compound, symmetry, experiment, functional, atomic volume [Å³/atom]
BaIn₃Pt, "I4mm, tetragonal", -, DFT (r2SCAN), 27.0
ThSb, Fm-3m, volume 31.52 Å³/atom (diffraction), r2SCAN+rVV10, 32.0
scheelite-type calcium wolframate, -, "volume 13.04 Å³/atom (298 K, diffraction)", DFT (r2SCAN), 13.0
AgMg2InS4, Pmn21, -, DFT (r2SCAN), 23.7
Be₂CuGaTe₄, "I-42m, tetragonal", -, hybrid DFT (HSE06), 24.9
double perovskite Ba2YBiO6, Fm-3m, volume 15.73 Å³/atom (diffraction), DFT (r2SCAN), 15.9
Ba₂BiO₆Sc, "Fm-3m, cubic", -, DFT (r2SCAN), 14.7
NaInSe2, R-3m, volume 23.79 Å³/atom (diffraction), DFT (r2SCAN), 24.1